Simulation summary

Within DFT-PBEsol, tetragonal BHfN2Cl (space group #119) is found to have a lowest zone-centre optic mode frequency (negative when imaginary) of 158.7 cm⁻¹, an average high-frequency dielectric constant of 6.149 and a long-wavelength index of refraction (isotropic average) of 2.480.

Within DFT-PBE, Ba2ZrTiO6 (space group Fm-3m) (remark: doubtful) is found to have a lowest zone-centre optic mode frequency (negative when imaginary) of 83.73 cm⁻¹.

Within rev-vdW-DF2, hcp elemental ruthenium ((0001) in-plane biaxial strain of +2.25%) is found to have a lowest zone-centre optic mode frequency (negative when imaginary) of 191.4 cm⁻¹.

cubic disodium molybdate (Na2MoO4) (space group #227) ((111) in-plane biaxial strain of +0.75%) was studied in DFT-PBE, where its lowest zone-centre optic mode frequency (negative when imaginary) equals 106.0 cm⁻¹, its average high-frequency dielectric constant equals 2.849, its long-wavelength index of refraction (isotropic average) equals 1.688 and its birefringence Δn (n_e − n_o) equals 0.000. In experiments on unstrained Na2MoO4 (Fd-3m), the refractive index is 1.714 (powder, at 589 nm, grain immersion).

tetragonal Ba2SbI (space group #123) was studied in PET-MAD-S 1.6 (machine-learned potential), where its lowest zone-centre optic mode frequency (negative when imaginary) equals 28.81 cm⁻¹.

Within DFT-PBEsol, TiCr3O6 (space group R3) is found to have a lowest zone-centre optic mode frequency (negative when imaginary) of 194.0 cm⁻¹.

orthorhombic RuPtNiSi6 (space group #44) was studied in MACE-MPA-0 (machine-learned potential), where its lowest zone-centre optic mode frequency (negative when imaginary) equals 61.58 cm⁻¹.

tetragonal BaPbGe2O6 (space group #123) was studied in MACE-MPA-0 (machine-learned potential), where its lowest zone-centre optic mode frequency (negative when imaginary) equals 36.31 cm⁻¹.